Simulation summary

ordered Ge1.5Si1.5N4 (space group P-6), substitutional S on the N site (next to 3 Si), 1 in 16 by LAK → calculated max. energy gap near E_F 3.148 eV, calculated E_gap (HOMO-LUMO) 0.000 eV
KAuC2N2 (space group R-3), substitutional Sr on the K site (site 1 of 2), 1 in 6 by DFT-PBE → calculated max. energy gap near E_F 2.552 eV, calculated E_gap (HOMO-LUMO) 0.000 eV
HfSn3O8 (space group C222), substitutional Si on the Sn site (site 2 of 2), 1 in 12 by DFT-PBEsol → calculated max. energy gap near E_F 2.067 eV, calculated E_gap (HOMO-LUMO) 2.067 eV
Al6PAs5 (space group Cm), substitutional Sn on the As site (site 3 of 5), 1 in 10 by PBE+D3(BJ) (remark: doubtful: the moment doesn't fit the electron count, so bands are partly filled on this k-mesh) → calculated max. energy gap near E_F 0.412 eV, calculated E_gap (HOMO-LUMO) 0.000 eV
ordered Ge0.4Si0.6 (space group C2/m) by GFN1-xTB (tight binding) → calculated max. energy gap near E_F 0.358 eV, calculated E_gap (HOMO-LUMO) 0.358 eV
ScIn2AlO6 (space group P-6m2) by r2SCAN+D3(BJ) → calculated max. energy gap near E_F 2.919 eV, calculated E_gap (HOMO-LUMO) 2.919 eV
K2SbNbO6 (space group Pmm2), substitutional Na on the K site, 1 in 8 by hybrid DFT (HSE06) → calculated max. energy gap near E_F 2.423 eV, calculated E_gap (HOMO-LUMO) 2.423 eV
ScY2AlN4 (space group P-42m) by DFT (LDA) → calculated max. energy gap near E_F 0.854 eV, calculated E_gap (HOMO-LUMO) 0.854 eV
K2PdCl4 (space group P4/mmm), substitutional Sr on the K site, under +0.75% of biaxial strain in the (001) plane, 1 in 8 by LAK → calculated max. energy gap near E_F 1.630 eV, calculated E_gap (HOMO-LUMO) 0.000 eV [lab value: undoped K2PdCl4 (P4/mmm): optical gap 1.83 eV (single crystal, 8 K, optical absorption)]
CaCl2-type SiO2, neutral interstitial H, under +0.8% of biaxial strain in the (100) plane, 24-atom cell by DFT-PBEsol → calculated max. energy gap near E_F 5.255 eV, calculated E_gap (HOMO-LUMO) 0.000 eV [lab value: undoped SiO2 (amorphous, fused silica): band gap 9.0 eV (298 K)]
WMoSSe3 (space group P3m1), substitutional I on the Se site (site 2 of 3), 1 in 12 by DFT (LDA) → calculated max. energy gap near E_F 0.339 eV, calculated E_gap (HOMO-LUMO) 0.000 eV
ordered Ge0.125Si0.875 (space group R3m), substitutional P on the Ge site, 1 in 4 by SCAN → calculated max. energy gap near E_F 0.682 eV, calculated E_gap (HOMO-LUMO) 0.000 eV
KLaTi2O6 (space group Amm2) by hybrid DFT (HSE06) → calculated max. energy gap near E_F 3.400 eV, calculated E_gap (HOMO-LUMO) 3.400 eV
MgGeN2 (space group R-3m), substitutional Ag on the Mg site, 1 in 7 by revTPSS → calculated max. energy gap near E_F 1.534 eV, calculated E_gap (HOMO-LUMO) 0.000 eV [lab value: MgGeN2 (Pna21): band gap 4.28 eV (film, optical transmittance)]
ordered In0.375Al0.625N (space group Pm), neutral N monovacancy (site 3 of 8), 32-atom cell by hybrid DFT (HSE06) → calculated max. energy gap near E_F 1.516 eV, calculated E_gap (HOMO-LUMO) 0.000 eV, net spin magnetic moment per cell 1 μB, largest local magnetic moment (spin contribution) 0.036 μB
ordered Ge0.5Si2.5N4 (space group I-4), substitutional S on the N site (next to 1 Ge and 2 Si), 12.5% S by PBE+D3(BJ) → calculated max. energy gap near E_F 0.919 eV, calculated E_gap (HOMO-LUMO) 0.000 eV